Simulation summary

Q: What does r2SCAN+rVV10 give for C8H10BaN4O8 (P-1)?
A: The formation energy is -0.89 eV per atom.

Task: estimate the r2SCAN+rVV10 result for NiB₁₂H₁₂ (C2/c).
Answer: formation energy -0.13 eV per atom

Q: What does DFT-r2SCAN give for IrAlLi₄O₆ (C2)?
A: The formation energy is -2.08 eV per atom.

Q: What does r2SCAN+U give for magnetoplumbite-type Cr₉Ga₃SrO₁₉?
A: The formation energy is -2.41 eV per atom.

Q: What does DFT-r2SCAN give for hedyphane (Ca₂Pb₃As₃O₁₂Cl)?
A: The formation energy is -1.92 eV per atom.

Q: What does DFT-r2SCAN give for SnMnCo₂ (P4/mmm)?
A: The formation energy is -0.04 eV per atom.
In experiments on SnMnCo2 (Fm-3m), the formation enthalpy is -62.5 kJ/mol, or -0.162 eV per atom (give or take 0.029, at 298 K, by direct synthesis calorimetry).

Task: estimate the r2SCAN+U result for Rb2NpI4Cl2 (C2/m).
Answer: formation energy -1.69 eV per atom

Q: What does DFT-r2SCAN give for Ga₂Co₃V₃ (R3m)?
A: The formation energy is -0.24 eV per atom.

Task: estimate the r2SCAN+rVV10 result for CrCsGeTe₃ (P2₁/m).
Answer: formation energy -0.60 eV per atom

Q: What does DFT-r2SCAN give for BiAlMg₆ (Amm2)?
A: The formation energy is 0.01 eV per atom.

Task: estimate the DFT-r2SCAN result for CeHS (P6₃/mmc).
Answer: formation energy -1.77 eV per atom

Q: What does r2SCAN+rVV10 give for C₅H₉N₂O₄P (P2₁)?
A: The formation energy is -0.70 eV per atom.

Q: What does r2SCAN+rVV10 give for CrTlGeTe₃ (P2₁/m)?
A: The formation energy is -0.30 eV per atom.

Q: What does DFT-r2SCAN give for AlGaPtRh (P4mm)?
A: The formation energy is -0.83 eV per atom.

Task: estimate the DFT-r2SCAN result for Li5NAt2 (Immm).
Answer: formation energy -0.83 eV per atom

Task: estimate the DFT-r2SCAN result for Th₂CN₄ (I4/mmm).
Answer: formation energy -1.32 eV per atom

Q: What does r2SCAN+U give for PuMgCsF₆ (Imma)?
A: The formation energy is -3.78 eV per atom.

Task: estimate the DFT-r2SCAN result for Mn₂Zr₃ (C2/c).
Answer: formation energy 0.00 eV per atom

Q: What does DFT-r2SCAN give for HfMnFe (Imma)?
A: The formation energy is -0.16 eV per atom.

Task: estimate the r2SCAN+rVV10 result for AmNaFr₂I₆ (Fm3̄m).
Answer: formation energy -1.55 eV per atom

Q: What does DFT-r2SCAN give for Pt₃Rh₄Mo₂ (C2/m)?
A: The formation energy is -0.22 eV per atom.

Task: estimate the r2SCAN+rVV10 result for NpFr₂I₆ (Fm3̄m).
Answer: formation energy -1.49 eV per atom

Task: estimate the DFT-r2SCAN result for Mo₂W₂V₇ (C2/m).
Answer: formation energy -0.08 eV per atom

Q: What does r2SCAN+rVV10 give for InBiTe₃ (P2₁/m)?
A: The formation energy is -0.23 eV per atom.

Task: estimate the DFT-r2SCAN result for Al₁₂Pt₇Sc₂ (P6̄).
Answer: formation energy -0.97 eV per atom

Q: What does DFT-r2SCAN give for Ni₃Sr₄C₅ (C2/m)?
A: The formation energy is -0.19 eV per atom.

Q: What does DFT-r2SCAN give for PdLa₂Ge₂ (C2/m)?
A: The formation energy is -0.99 eV per atom.

Task: estimate the DFT-r2SCAN result for Ca3Ce2PuN6 (C2/m).
Answer: formation energy -1.50 eV per atom

Q: What does r2SCAN+rVV10 give for GaCa₂SrN (P4/mmm)?
A: The formation energy is -0.67 eV per atom.

Q: What does DFT-r2SCAN give for W₄V₂Nb₃ (P3̄m1)?
A: The formation energy is -0.01 eV per atom.

Task: estimate the r2SCAN+rVV10 result for UBr3F (C2/m).
Answer: formation energy -2.18 eV per atom

Q: What does DFT-r2SCAN give for Cu₉Ni₂Y₃ (Immm)?
A: The formation energy is -0.19 eV per atom.